Compound  Space group  System  Functional  Calculated lowest direct band-gap energy E_dir [eV]  measured
Ga4AlP5  R3m  (11-20) surface, 5.8 Å film  HSE03  1.009  -
HgCd2SeTe2  P3m1, No. 156  -  DFT-HSE06  0.449  -
In2SeS  R3m  sheet, 4 layers  TPSS  0.915  -
Al2SeS  R3m  sheet, 2 layers  HSE06+D3(BJ)  3.332  -
zinc selenide  -  -  PBE+D4  1.371  band gap = 2.7 eV (bulk)
AgInI4 (silver indium iodide)  P2/m, No. 10  two-dimensional structure, number of layers: 3  PBE+D3  0.628  -
Ga2TeSe  R3m, No. 160  two-dimensional structure, number of layers: 1  r2SCAN+D3(BJ)  1.697  GaTe0.5Se0.5 (alloy, monoclinic, C2/m): band gap = 1.8 eV (nanostructure, photoluminescence)
GeSiO4  P-421m  (001) surface, 11.2 Å film  DFT-PBEsol  0.931  -
(0 0 1) HZO surface  P2_1, No. 4  film 10.6 angstroms in thickness  DFT-PBEsol  3.125  -
monoclinic germanium phosphide  -  two-dimensional structure, number of layers: 1  rev-vdW-DF2  1.707  bulk GeP (C2/m): band gap = 0.9 eV
(1 0 0) beta-gallium oxide surface  -  film 11.9 angstroms in thickness  HSE06@PBE  3.994  bulk Ga2O3 (β, C2/m): smallest direct gap = 4.9 eV (ARPES)
MgZnSe2 (magnesium zinc selenide)  R3m, No. 160  -  HSE06@PBE  2.635  -
(11-20) HgZnSSe surface  P3m1, No. 156  film 4.1 angstroms in thickness  DFT-HSE06  2.987  -
(1 0 0) baddeleyite titanium dioxide surface  -  film 4.7 angstroms in thickness  DFT-r2SCAN  3.007  bulk TiO2 (anatase, I41/amd): smallest direct gap = 3.5 eV
GeSc2SeTe3  Imm2  (010) surface, 14.5 Å film  r2SCAN+rVV10  0.563  -
(1 0 0) Si2CN4 surface  Aea2, No. 41  film 13.8 angstroms in thickness  HSE06@PBE  5.155  -
CdI2-type nickel dioxide  -  -  LDA+U  1.357  -
InSbSe3  R3m  sheet, 1 layer  HSE06@PBE  1.721  bulk InSbSe3 (Pnma): band gap = 0.92 eV (optical measurement)
Cd2PCl  -  thin (11-20)-oriented layer, thickness: approx. 9 Å, indexing: ordered cell  HSE06@PBE  1.670  -
1T-tin disulfide  -  two-dimensional structure, number of layers: 1  HSEsol  2.602  bulk SnS2 (CdI2 type, P-3m1): smallest direct gap = 2.88 eV (single crystal, forbidden direct transitions, optical absorption)
(0 1 0) Ga3Al3As3Bi2Sb surface  Cm, No. 8  film 12.8 angstroms in thickness  DFT-PBE  0.762  -
3C-aluminum nitride  -  -  DFT-r2SCAN  4.881  AlN (F-43m): smallest direct gap = 5.93 eV (film, spectroscopic ellipsometry)
YCl3  C2/m  sheet, 2 layers  r2SCAN+D3(BJ)  5.399  -
BaGa2As2  P21/c  (010) surface, 19.7 Å film  HSE06@PBE  1.429  -